Computed values

## rock-salt zirconium monosulfide
r2SCAN meta-GGA results
V/N: 18 Å3/atom
measured: ZrS (P4/nmm): volume 19.88 Å³/atom (diffraction)